compound	space group	case	theory	remark	result	lab value
cubic In2Pd(111) surface	Fm-3m	-	PET-MAD, on a structure that it relaxed and DFT didn't	-	adsorption energy of H by a learned potential, which relaxed the structure -0.01 eV; adsorption energy of CO by a learned potential, which relaxed the structure -0.64 eV; adsorption energy of H less that of CO by a learned potential, which relaxed the structure 0.63 eV	-
alpha-Al4SiC4	-	-	DFT (r2SCAN)	-	volume 11.2 Å³/atom	volume = 11.20 Å³/atom (298 K, diffraction)
tetragonal TlNaF4	P4/mmm	-	hybrid DFT (HSE06)	-	computed band gap 3.95 eV	-
cubic Ca3SbO	Pm-3m	-	DFT (PBE)	-	formation energy -1.61 eV/atom	-
WS2 doped to 10^20.7 cm⁻³ with niobium and grown at 900 °C with the anion chemical potential a fraction 1 of the way from the anion-poor to the anion-rich limit	-	-	VASP (PBEsol with hybrid band edges)	an upper limit	log10 of the compensating charge per cm³ 12	-
orthorhombic AgBa	Pnma	-	DFT (r2SCAN)	-	magnetic moment 0.00 μB/atom	-
cubic BaF2	Fm-3m	-	r²SCAN+rVV10	-	magnetic moment 0.00 μB/atom	-
LiScTiO4	P4122	-	DFT (r2SCAN)	-	formation energy -3.29 eV/atom	-
orthorhombic Bi3Ni(001) surface	Pnma	spin-unpolarized	r²SCAN+rVV10	-	surface energy 0.30 J/m2	-
monoclinic SnGa2O4Cl2	C2/m	-	r²SCAN+rVV10	-	magnetic moment 0.00 μB/atom	-
monoclinic Rh3Si2Te4	P2_1/c	-	r²SCAN+rVV10	-	density 7.82 g/cm³; energy above competing phases 47 meV/atom; cohesive energy 4.62 eV/atom; states at Fermi level 0.49 per eV per atom	-
BaMg2I6	P-31m	-	a fit to the RPA's screening (on r²SCAN's bands)	-	inverse range of the screening 1.15 Å⁻¹	-
C15 Al2U(111) surface	-	-	RPBE	-	adsorption energy of OH by RPBE -1.33 eV; adsorption energy of Cl by RPBE -1.84 eV; adsorption energy of Cl less that of OH by RPBE -0.51 eV	-
Ag(100)|NiO|MgO|NiO at +1.3% strain	-	-	VASP (PBE+U)	-	work function 3.60 eV; ordering energy 64.0 meV; work of separation 0.492 J/m²	-
YbCuSb	P63/mmc	-	DFT (r2SCAN)	-	magnetic moment 0.00 μB/atom	-
Si: silicon with 3 Ag and 1 H added, structure e7a031	-	-	our DFT code (PBEsol)	-	energy from the start -0.29 eV	-
rhombohedral Ag2Th3BaGe4(0001) surface	R-3m	-	DFT (r2SCAN)	-	surface energy 0.84 J/m2	-
Tl11Sm11In2Se24	P-3m1	-	hybrid DFT (HSE06)	4f levels left out	computed band gap 0.52 eV	-
half-Heusler CoZrSb	-	-	DFT (r2SCAN)	-	volume 18.6 Å³/atom	-
BaNi	P63/mmc	-	DFT (PBE)	-	magnetic moment 0.00 μB/atom	-
orthorhombic BiBaRbF6	Imm2	-	DFT (r2SCAN)	-	density 5.47 g/cm³; energy above competing phases 29 meV/atom; cohesive energy 4.37 eV/atom	-
orthorhombic Yb3GeO(001) surface	Pnma	-	r²SCAN+rVV10	-	surface energy 1.03 J/m2	-
1.15-µm-thick Al2Ga2As3P layer doped at 1 × 10¹⁵ cm⁻³	-	-	VASP (PBE)	-	breakdown voltage 44.0 V; log10 of the tunnelling current at breakdown -15.4 A/cm²; electrons' ionisation threshold 2.55 eV; field at which holes ionise 10⁴ times per cm 0.417 MV/cm	-
monoclinic Ga5BeTe6	Cm	-	DFT (r2SCAN)	-	density 5.23 g/cm³; cohesive energy 3.01 eV/atom; states at Fermi level 0.193 per eV per atom	-
rhombohedral Bi5Ag3I12	R3	spin-unpolarized	DFT (r2SCAN)	-	volume 40.8 Å³/atom	-
Mg-doped CuGaO2 (10^20.7 cm⁻³) grown at 1100 °C with an anion share of 0.65 and a Cu share of 1	-	-	our DFT code (r²SCAN)	a lower limit	log10 of the solubility per cm³ 21.50	-
rhombohedral MoTiN2	R-3m	-	r²SCAN+rVV10	-	density 7.36 g/cm³; energy above competing phases 154 meV/atom; cohesive energy 6.29 eV/atom; states at Fermi level 0.49 per eV per atom	-
triclinic NiBeF6	P-1	-	DFT (r2SCAN)	-	magnetic moment 0.00 μB/atom	-
hexagonal AgBaGe(10-13) surface	P6_3/mmc	-	DFT (r2SCAN)	-	surface energy 0.71 J/m2	-
rhombohedral La2GeI2	R-3m	-	rev-vdW-DF2	-	formation energy -1.30 eV/atom	-
tetragonal PdScAs(110) surface	P4/nmm	-	r²SCAN+rVV10	-	surface energy 1.33 J/m2	-
CaGdPt2	Fm-3m	-	DFT (r2SCAN)	-	volume 21.1 Å³/atom	-